r²SCAN predicts that La$_3$LuO$_6$ [P3m1, No. 156] (ε_[0001] = +3.6%, uniaxial) has an ε(0) of 26.0.
SCAN+rVV10 predicts that VRu$_2$Si [P4/mmm, No. 123] has an atomic volume of 12.6 Å^3/atom.
r²SCAN gives Li2ZnSiS4 [I-42m] a heat of formation of -1.17 eV/atom.
HSEsol predicts that GdIr2Si2 [I4/mmm] (+2% biaxial strain in the (001) plane) has a calculated energy band gap of 0.00 eV.
BEEF-vdW gives orthorhombic TiPd martensite (ε$_{biax}$ = +1.2% in the (100) plane) an atomic volume of 16.1 Å^3/atom. In experiments on unstrained TiPd (Pm-3m), the volume is 16.08 Å³/atom (diffraction).
r2SCAN+D3(BJ) predicts that InSbS3 [Cmc21] (-2.4% uniaxial strain along [010]) has a strain energy of 1.767 meV/atom and a uniaxial stress (+ tensile, − compressive) of -1.054 GPa.
r²SCAN predicts that Sc2GaP [Cmcm] (-0.5% biaxial strain in the (001) plane) (remark: without LO-TO splitting) has a maximum zone-center phonon frequency (no LO-TO splitting) of 374 1/cm.
PET-OMat-S (machine-learned potential) predicts that SrLa$_2$Ag [P4mm, No. 99] (remark: without LO-TO splitting) has a maximum zone-center phonon frequency (no LO-TO splitting) of 102 1/cm.
MACE-MPA-0 (machine-learned potential) predicts that NbRuPd [P6$_3$/mmc, No. 194] has a bulk elastic modulus of 258 GPa.
GGA-PBEsol gives TaIrGa$_5$ [P4/mmm, No. 123] (remark: doubtful) an electronic density of states near the Fermi level (within about 0.2 eV) of 0.420 states/eV per atom.
PET-OMAD-S (machine-learned potential) predicts that Hf2NbC2 [R-3m] (remark: without LO-TO splitting) has a maximum zone-center phonon frequency (no LO-TO splitting) of 607 1/cm.
r²SCAN predicts that Mn$_7$Al$_2$ [P$\bar{3}$m1, No. 164] (remark: doubtful) has a total magnetic moment per atom of 0.85 Bohr magnetons per atom.